First-principles data

Formula & Space group & System & Theory & Remark & Result & experimental value \\
\hline
KNa$_{2}$Au$_{3}$P$_{2}$ & R$\bar{3}$m & neutral potassium on the gold site, 32-atom supercell & B3PW91 & - & calculated widest gap near the Fermi level 1.188 eV; calculated gap between filled and empty levels 1.188 eV & - \\
Ti3Pd3Ge2Si & P-62m & - & MS2 & doubtful: it includes the strain energy of another functional's geometry & formation energy -0.77 eV per atom & - \\
SrRhZn & P4/nmm & (100) surface, 9.0 Å film & AM05 & doubtful & density of states within about 0.2 eV of the Fermi level 0.348 states/eV per atom & - \\
TlCoB$_{2}$O$_{6}$ & R$\bar{3}$ & manganese incorporated on the cobalt sublattice, 1/4 substitution & DFT-r2SCAN & - & mean distance from the doped site to its 6 nearest neighbours 1.909 Å & - \\
ScInZnSe$_{3}$ (110) & Cmcm & thickness t = 11.2 Å & DFT-PBEsol & - & surface energy 0.46 J/m² & - \\
Bi$_{5}$Sb$_{7}$ & - & thin film exposing the (010) face, t$_{film}$ ≈ 13 Å, surface ∥ parent {11-20}_hex, P replacing the outermost Sb & HISS & - & ionization energy 4.94 eV & - \\
TiPt$_{2}$Al (110) & P4/mmm & thickness t = 8.0 Å & r2SCAN+SOC & doubtful: it includes the strain energy of another functional's geometry & surface energy 1.82 J/m² & - \\
Ba$_{4}$Mg$_{4}$PbGe$_{3}$ & I4mm & - & DFT-HSE06 & - & volume 30.3 Å³ per atom & - \\
Zr$_{2}$S$_{3}$ & R$\bar{3}$ & scandium incorporated on the zirconium sublattice (site 2 of 3), 1/16 substitution & DFT-PBEsol & - & density of states within about 0.4 eV of the Fermi level 0.408 states/eV per atom & - \\
ordered In$_{0.75}$Al$_{0.25}$As (11$\bar{2}$0) & P3m1 & thickness t = 10.5 Å & r2SCAN+rVV10 & - & calculated smallest direct gap 1.366 eV & - \\
Co5GeSi4 & P4/m & (110) surface, 13.6 Å film & DFT-r2SCAN & - & surface energy 0.88 J/m² & - \\
LaBS$_{3}$ & C2/m & - & mTASK & - & calculated widest gap near the Fermi level 3.186 eV; calculated gap between filled and empty levels 3.186 eV & LaBS3 (Pna21): band gap = 2.9 eV (powder, diffuse reflectance) \\
ordered Hf$_{0.5}$Ti$_{0.5}$Se$_{2}$ & P2/m & vanadium incorporated on the titanium sublattice, 1/4 substitution & MACE-MPA-0 (machine-learned potential) & doubtful: it includes the strain energy of another functional's geometry & substitution energy 1.51 eV & - \\
Ca$_{2}$PdAu (110) & Fm$\bar{3}$m & thickness t = 10.0 Å & DFT-r2SCAN & - & calculated band gap 0.00 eV & - \\
Ca$_{3}$Al$_{2}$P$_{4}$ & C2/c & gallium incorporated on the aluminum sublattice, 1/8 substitution & DSH & - & calculated widest gap near the Fermi level 2.145 eV; calculated gap between filled and empty levels 2.145 eV & - \\
Fe$_{2}$Pd$_{4}$Ni$_{5}$ & C2/m & - & DFT-HSE06 & - & largest spin moment on one atom 3.602 μB & - \\
Hf2SnSe6 & C2/m & neutral Se interstitial, 27-atom cell, from the pure elements & DFT (LDA) & doubtful: it includes the strain energy of another functional's geometry & formation energy 0.94 eV & - \\
TaNi7As2 & I4/mmm & neutral Ta vacancy, 50-atom cell & DFT-HSE06 & - & density of states within about 0.4 eV of the Fermi level 0.321 states/eV per atom & - \\
FeMn2Co3Pt4 & Amm2 & - & DFT-PBEsol & - & formation energy -0.01 eV per atom & - \\
Ta$_{10}$Ga$_{6}$C & P$\bar{3}$1m & silicon incorporated on the gallium sublattice, 1/12 substitution & DFT-HSE06 & - & density of states within about 0.4 eV of the Fermi level 0.339 states/eV per atom & - \\
Sr4PbS5 & I4/mmm & (100) surface, 8.4 Å film & DFT-PBEsol & - & ionization energy 4.35 eV & - \\
K$_{8}$Na$_{3}$Tl$_{13}$ & R$\bar{3}$m & - & optB88-vdW & doubtful: it includes the strain energy of another functional's geometry & formation energy -0.17 eV per atom & - \\
Pt5Sn & C2/m & neutral B interstitial, 36-atom cell, Pt-rich & DFT-HSE06 & doubtful: it includes the strain energy of another functional's geometry & formation energy -0.66 eV & - \\
CaYIn6 & P4/mmm & La substituting for Y, 1 in 4 & DFT-HSE06 & - & density of states within about 0.4 eV of the Fermi level 0.410 states/eV per atom & - \\
Cd$_{3}$Zn$_{2}$S$_{3}$Te$_{2}$ (010) & Cm & thickness t = 8.3 Å & HISS & - & calculated band gap 3.03 eV & - \\
AuNi$_{5}$Te$_{8}$ & I$\bar{4}$m2 & zinc incorporated on the nickel sublattice (4-fold site), 1/10 substitution & MS1 & doubtful: it includes the strain energy of another functional's geometry & substitution energy 0.07 eV & - \\
Ba2CaBiO6 & R-3 & neutral Ba vacancy, 30-atom cell, from the pure elements & WC & doubtful: it includes the strain energy of another functional's geometry & formation energy 10.11 eV & - \\
Pd$_{9}$Cu$_{2}$Zn & P4/mmm & cadmium incorporated on the zinc sublattice, 1/4 substitution & DFT-r2SCAN & - & density of states within about 0.4 eV of the Fermi level 0.860 states/eV per atom & - \\
β-TeO$_{3}$ & - & tantalum incorporated on the tellurium sublattice, doped with 6.25% tantalum & DFT-r2SCAN & - & lattice constant a 4.967 Å; lattice constant c 13.13 Å; mean distance from the doped site to its 6 nearest neighbours 1.957 Å; change in volume per atom 1.265 % & - \\
LaMnIn5 & P4/mmm & - & BEEF-vdW & - & density of states within about 0.4 eV of the Fermi level 0.621 states/eV per atom; spin polarisation near the Fermi level -27.40 %; largest spin moment on one atom 3.015 μB & - \\
MgHg$_{6}$Te$_{7}$ & Cm & neutral mercury self-interstitial, 42-atom host supercell, chemical potentials taken from the elemental phases & DFT-HSE06 & doubtful: it includes the strain energy of another functional's geometry & formation energy 1.47 eV & - \\
Ir$_{4}$NbSn$_{7}$ & Immm & dopants close together & MACE-MPA-0 (machine-learned potential) & - & interaction energy of the pair (negative for attraction) 0.053 eV & - \\